{"compound": "BePb3S2Te2", "space_group": "R3m", "method": "r²SCAN", "hole conductivity effective mass (directional harmonic mean) [mₑ]": 0.647}
{"compound": "bct Si", "space_group": "I4/mmm, no. 139", "system": "ε_[001] = +1.5%, uniaxial", "method": "SCAN0", "remark": "doubtful", "theoretical band gap E_g [eV]": 1.48, "measured": "unstrained Si (diamond cubic, Fd-3m): band gap 1.12 eV (300 K, absorptance spectroscopy with Tauc analysis)"}
{"compound": "rhombohedral ordered CdSe₀.₈Te₀.₂", "space_group": "R3m, no. 160", "method": "Stillinger-Weber (force field)", "remark": "without LO-TO splitting", "top zone-centre optical mode [cm-1]": 254}
{"compound": "B19 TiPd", "space_group": "Pmma", "method": "GGA-PBEsol", "theoretical band gap E_g [eV]": 0.00}